DFT results

At the PET-OMat-S (machine-learned potential) level, FeCu3 (P4/mmm) (+1.2% biaxial strain in the (001) plane) shows an atomic volume of 12 Å3/atom.

When Mg0.5Cd0.5 (Pmma) is measured, the volume is 21.31 Å³/atom (diffraction). According to r2SCAN, ordered Mg$_{0.5}$Cd$_{0.5}$ (Fd$\bar{3}$m, No. 227) has an atomic volume of 21 Å3/atom.

According to PBE+D3(BJ), S$_3$Se$_3$Sn$_2$Ti (P3m1, No. 156) has an atomic volume of 23 Å3/atom.

At the r2SCAN level, AlGa$_5$Sb$_6$ (P3m1, No. 156) (under 6 GPa) shows an atomic volume of 26 Å3/atom.

In experiments on AlCu (C2/m), the volume is 14.03 Å³/atom (diffraction). According to LDA, AlCu (P4/mmm) has an atomic volume of 13 Å3/atom.

At the PBEsol level, MgSnAs2 (R3m) shows an atomic volume of 28 Å3/atom.

At the TPSS level, zinc-blende MgSe (F-43m) shows an atomic volume of 27 Å3/atom.

At the optB88-vdW level, YScAl2N4 (P2/m) (-1% biaxial strain in the (001) plane) shows an atomic volume of 11 Å3/atom.

According to LDA, Cd$_2$Se$_2$SnTe (P3m1, No. 156) has an atomic volume of 25 Å3/atom.

According to r2SCAN, HfN$_4$VZr$_2$ (C2/m, No. 12) has an atomic volume of 11 Å3/atom.

Experiment gives unstrained BN (F-43m) a volume of 5.91 Å³/atom (diffraction). According to GFN1-xTB (tight binding), BN (Fmm2) (+0.75% biaxial strain in the (010) plane) has an atomic volume of 9 Å3/atom.

At the SevenNet-l3i5+D3(BJ) (machine-learned potential) level, Cs$_4$I$_3$PSn (P$\bar{6}$m2, No. 187) ([0001] axis strained uniaxially by +1%) shows an atomic volume of 54 Å3/atom.

At the PBEsol level, antiperovskite Fe$_3$NNi ([110] axis strained uniaxially by +1.5%) shows an atomic volume of 10 Å3/atom.

According to SCAN, Al2NP (P3m1) (+2.4% biaxial strain in the (10-10) plane) has an atomic volume of 15 Å3/atom.

According to SevenNet-l3i5 (machine-learned potential), ordered RuGe$_{0.25}$Si$_{0.75}$ (P2$_1$, No. 4) has an atomic volume of 14 Å3/atom.

At the PBE level, CuO$_2$Zn (P3m1, No. 156) shows an atomic volume of 12 Å3/atom.

As measured, BaMgF4 (Cmc21) has a volume of 14.47 Å³/atom (150 K, diffraction). According to PET-MAD-S 1.6 (machine-learned potential), barium magnesium fluoride (R$\bar{3}$m, No. 166) has an atomic volume of 15 Å3/atom.

Experiment gives unstrained PbFCl (P4/nmm) a volume of 20.31 Å³/atom (diffraction). At the PBE level, matlockite (PbFCl) (P4/nmm) (-1.5% biaxial strain in the (001) plane) shows an atomic volume of 21 Å3/atom.

According to PBE, TaNb4C5 (R-3m) (+4.5% biaxial strain in the (0001) plane) has an atomic volume of 12 Å3/atom.

At the MACE-MPA-0 (machine-learned potential) level, Fe13Mn3 (P4/mmm) (+0.75% biaxial strain in the (001) plane) shows an atomic volume of 12 Å3/atom.

At the PBEsol level, ordered Ga$_{0.5}$Al$_{1.5}$BN$_3$ (P31m, No. 157) shows an atomic volume of 9 Å3/atom.

Measurements on Al2Ca (Fd-3m) find a volume of 21.49 Å³/atom (diffraction). According to PBE, MgCu2-type Al$_2$Ca has an atomic volume of 21 Å3/atom.

At the MACE-MPA-0 (machine-learned potential) level, LaNaO$_6$Sn$_2$ (Pmm2, No. 25) shows an atomic volume of 14 Å3/atom.

When TlBr (Pm-3m) is measured, the volume is 31.52 Å³/atom (diffraction). At the PET-OMAD-S (machine-learned potential) level, NaCl-type thallium bromide shows an atomic volume of 35 Å3/atom.

At the vdW-DF-C09 level, ordered Mg$_{0.5}$Hg$_{0.5}$Se (R3m, No. 160) (under biaxial strain of -1.6% in the (0001) plane) shows an atomic volume of 28 Å3/atom.

According to LDA, Sb2CO5 (Imm2) (at 4.5 GPa) has an atomic volume of 12 Å3/atom.

At the PBE level, Hf$_3$N$_7$TiZr$_3$ (I4mm, No. 107) (under biaxial strain of -1.2% in the (100) plane) shows an atomic volume of 11 Å3/atom.

At the MACE-MPA-0 (machine-learned potential) level, C$_6$Si$_5$Sn (Cm, No. 8) (under biaxial strain of -3.6% in the (001) plane) shows an atomic volume of 11 Å3/atom.

At the PET-OMAD-S (machine-learned potential) level, NNbTa (P3m1, No. 156) ([0001] axis strained uniaxially by +1%) shows an atomic volume of 13 Å3/atom.

At the PBE level, L1₁-ordered CuPt (under biaxial strain of -1% in the (0001) plane) shows an atomic volume of 14 Å3/atom.

As measured, Nb5Ga13 (Cmmm) has a volume of 15.99 Å³/atom (diffraction). At the PET-OMAD-S (machine-learned potential) level, Nb5Ga13 (Cmmm) shows an atomic volume of 16 Å3/atom.

At the PBEsol level, PbGe2C (R3m) (-1.6% biaxial strain in the (11-20) plane) shows an atomic volume of 20 Å3/atom.